First-principles data

PET-OMat-S (machine-learned potential) run on V2CN (P4/mmm, No. 123) finished: mean atomic volume = 8.9 Å³ per atom
SevenNet-l3i5 (machine-learned potential) run on HfGe3O8 (Immm) finished: mean atomic volume = 10.5 Å³ per atom
rVV10 run on 2H delafossite GaCuO2 finished: mean atomic volume = 11.6 Å³ per atom [measured: GaCuO2 (R-3m): volume = 11.32 Å³/atom (diffraction)]
SCAN run on IrCoNiSi6 (I4mm) finished: mean atomic volume = 13.4 Å³ per atom
PET-MAD-S 1.6 (machine-learned potential) run on NiCoSi4 (R-3m, No. 166), -2.4% uniaxial strain along [0001] finished: mean atomic volume = 12.5 Å³ per atom
GGA-PBEsol run on Ni3PtGeSi3 (Pm, No. 6) finished: mean atomic volume = 12.9 Å³ per atom
GFN1-xTB (tight binding) run on SnGe4Si (P3m1), -0.75% biaxial strain in the (11-20) plane finished: mean atomic volume = 24.9 Å³ per atom
PET-MAD-S 1.6+D3(BJ) (machine-learned potential) run on ordered Cd0.5Zn0.5Cl2 (C2/m, No. 12), +1.2% biaxial strain in the (100) plane finished: mean atomic volume = 23.2 Å³ per atom
r²SCAN run on Hf2ScKO6 (P4/mmm, No. 123) finished: mean atomic volume = 13.1 Å³ per atom
rev-vdW-DF2 run on Ge2SnSe2Te (Imm2) finished: mean atomic volume = 27.2 Å³ per atom
PET-OMat-S (machine-learned potential) run on Hf5Ge3 (P6_3/mcm, No. 193) finished: mean atomic volume = 19.2 Å³ per atom
GGA-PBEsol run on Mn2LiO4 (Imma, No. 74) (remark: not the ground state) finished: mean atomic volume = 9.5 Å³ per atom [measured: Mn2LiO4 (Fd-3m): volume = 9.92 Å³/atom (diffraction)]
PET-MAD-S 1.6 (machine-learned potential) run on Au2InGaO4 (C2/m), -2% uniaxial strain along [001] finished: mean atomic volume = 13.2 Å³ per atom
PBE+U run on Sr2YNi3O8 (P4/mmm) finished: mean atomic volume = 12.1 Å³ per atom
GGA-PBEsol run on MgSnGe2N4 (Cm, No. 8), -2.4% biaxial strain in the (001) plane finished: mean atomic volume = 12.9 Å³ per atom
GGA-PBEsol run on cubic GeTe (Fm-3m, No. 225) finished: mean atomic volume = 25.8 Å³ per atom [measured: volume = 26.81 Å³/atom (diffraction)]
MACE-MPA-0 (machine-learned potential) run on GaInSe3 (P6_3/mmc, No. 194) finished: mean atomic volume = 25.6 Å³ per atom
r²SCAN run on ordered W0.75Mo0.25O3 (P4/mmm, No. 123), +2.4% biaxial strain in the (110) plane finished: mean atomic volume = 14.2 Å³ per atom
PET-OMat-S (machine-learned potential) run on GaInAsSb (Pmm2, No. 25), -0.8% biaxial strain in the (100) plane finished: mean atomic volume = 29.5 Å³ per atom
GGA-PBE run on Ti3Bi (P63/mmc), -2% biaxial strain in the (0001) plane finished: mean atomic volume = 18.4 Å³ per atom
SevenNet-0 (machine-learned potential) run on SiC (P3m1) finished: mean atomic volume = 11.3 Å³ per atom [measured: SiC (R3m): volume = 10.34 Å³/atom (diffraction)]
LDA run on Hg2AsCl (R3m, No. 160) finished: mean atomic volume = 28.5 Å³ per atom
GGA-PBEsol run on TaCu3As2I2 (Cmm2, No. 35) finished: mean atomic volume = 24.1 Å³ per atom
SevenNet-0 (machine-learned potential) run on SnGe2Te3 (I4/mmm, No. 139) finished: mean atomic volume = 29.0 Å³ per atom
GGA-PBE run on Ir2CoSi6 (P-3m1, No. 164) finished: mean atomic volume = 14.7 Å³ per atom
PBE+D3(BJ) run on ordered In1.5Al0.5O3 (R3, No. 146) finished: mean atomic volume = 11.9 Å³ per atom
GGA-PBEsol run on Fe5Co4Ni (R-3m), +2.25% biaxial strain in the (0001) plane finished: mean atomic volume = 11.3 Å³ per atom
LAK run on PbSrRu2O6 (Fm-3m) finished: mean atomic volume = 12.9 Å³ per atom
CHGNet 0.3.0 (machine-learned potential) run on ordered W0.5Mo0.5 (Cmme, No. 67), +2% biaxial strain in the (100) plane finished: mean atomic volume = 16.3 Å³ per atom
rev-vdW-DF2 run on ordered Sn0.5Ge0.5O (Pnma, No. 62) finished: mean atomic volume = 16.6 Å³ per atom
GGA-PBE run on WTa2ZrC4 (Cmmm, No. 65), +2% biaxial strain in the (010) plane finished: mean atomic volume = 11.8 Å³ per atom
LDA run on NbSTe (R3m) finished: mean atomic volume = 21.7 Å³ per atom